DFT results

Task: estimate the r2SCAN+rVV10 result for RaSrS2 (R-3m).
Answer: volume 31.3 Å³/atom

Q: What does r²SCAN give for ZrZnSb2 (Amm2) (remark: elastically unstable)?
A: The density is 7.39 g/cm³.

Q: What does r2SCAN+U give for triclinic BaCo2(AsO4)2 (P-1)?
A: The formation energy is -1.79 eV/atom.

Q: What does r2SCAN+rVV10 give for rhombohedral KCeSe2 (R-3m)?
A: The magnetisation is 0.094 T.
Measurements on it find a saturation moment per atom of 0.25 μB (in a saturating field, in the basal plane, 0.42 K, isothermal magnetization).

Task: estimate the r²SCAN result for cubic Mn11Si5 (Pm-3m).
Answer: interband ε2 (0.5 eV) 46, interband ε2 (0.75 eV) 34, interband ε2 (1 eV) 31, interband ε2 (1.25 eV) 22, interband ε2 (1.5 eV) 19 and interband ε2 (2 eV) 15

Q: What does HSE give for monoclinic C12H12Br2CdN2 (C2/c)?
A: The theoretical band gap is 3.74 eV.

Q: What does r²SCAN give for tetragonal MgHf2 (I4/mmm)?
A: The bulk modulus is 72 GPa.

Task: estimate the r2SCAN+rVV10 result for triclinic C13H18BrNO2 (P-1).
Answer: hole mass (at 10° from [1−11]) 8.3 m_e, hole mass (at 27° from a) 19 m_e and hole mass (at 15° from the normal to the ac plane) 30 m_e

Task: estimate the r²SCAN result for orthorhombic HfZrNi (Fmmm).
Answer: resistivity times mean free path along worst axis 21.3 ×10⁻¹⁶ Ω m²

Task: estimate the r²SCAN result for rhombohedral AuRhF6 (R-3).
Answer: formation energy -1.43 eV/atom

Task: estimate the r²SCAN result for BaIrO3 (P63/mmc).
Answer: plasma frequency 2.79 eV, rms Fermi velocity 3.05 ×10⁵ m/s, resistivity times mean free path 26.2 ×10⁻¹⁶ Ω m², lowest plasma frequency 0.84 eV, highest plasma frequency 4.69 eV and resistivity times mean free path along best axis 10.8 ×10⁻¹⁶ Ω m²

Q: What does r²SCAN give for tetragonal SrZn6Si2 (P4/mmm)?
A: The mean Bader basin volume (Sr) is 17.7 Å³, the mean Bader basin volume (Zn) is 15.2 Å³ and the mean Bader basin volume (Si) is 21.5 Å³.